Calculated properties

crystal, symmetry, system, measured, functional, average volume per atom [Å3/atom]
Li5 N1 O1, P-6m2, -, -, r2SCAN meta-GGA, 11.4
Al1 F3 He1, Pm-3m, -, -, r²SCAN+rVV10, 9.4
C1 Ge1 Ta3, Cmcm, -, -, r2SCAN meta-GGA, 14.5
Gd1 K1 O3 Pd1, C2/m, -, "volume 15.04 Å³/atom (294 K, diffraction)", r2SCAN meta-GGA, 15.1
Br3 Pb1 Rb1, R-3, -, -, r²SCAN+rVV10, 40.1
B1 Mo1 P1, P6_3/mmc, -, -, r2SCAN meta-GGA, 11.3
C11b FeAl2, -, -, -, DFT (PBE), 12.8
CrRuO4, P2/c, -, -, r²SCAN+U, 10.1
Mg1 Ru2 Zr1, Fm-3m, -, -, r2SCAN meta-GGA, 16.0
Ca1 Cl2 O8, I-4m2, -, "Ca1 Cl2 O8 (Pbca): volume 13.46 Å³/atom (295 K, diffraction)", r2SCAN meta-GGA, 13.6
Ba1 Co2 O5 Y1, P4/mmm, -, volume 12.61 Å³/atom (diffraction), DFT (PBE), 12.5
Au1 Sb1 Y1, P6_3/mmc, -, -, r2SCAN meta-GGA, 25.8
Al1 Be2 Sc1 Te5, P3m1, -, -, r²SCAN+rVV10, 27.0
Bi1 Fe1 O3, I2_13, -, Bi1 Fe1 O3 (R3c): volume 12.48 Å³/atom (diffraction), r²SCAN+U, 15.0
TiVN2, P63/mmc, -, -, r2SCAN meta-GGA, 9.1
Mg1 N5 Ta1 Ti2, Cm, -, -, DFT (PBEsol), 10.9
α-quartz GeO2, P3_121, NM calculation, GeO2 (P3221): volume 13.53 Å³/atom (diffraction), r2SCAN meta-GGA, 13.6
Cu2 O4 W1, Fmm2, -, Cu2 O4 W1 (P1): volume 12.58 Å³/atom (diffraction), r2SCAN meta-GGA, 13.2
Al1 Co1 O6 Pr2, P2/c, -, -, r2SCAN meta-GGA, 10.8
Br7 Rb1, R-3m, -, -, r²SCAN+rVV10, 35.5
Au3 Cs1 H2 P2, P-3m1, -, -, r²SCAN+rVV10, 24.8
Ba2 Cu4 La2 O9, P4mm, -, -, r2SCAN meta-GGA, 14.3
Al2 Ba1, I4_1/amd, -, -, DFT (PBE), 30.6
Co2 Li1 Mn3 O8, Cm, -, -, r2SCAN meta-GGA, 9.9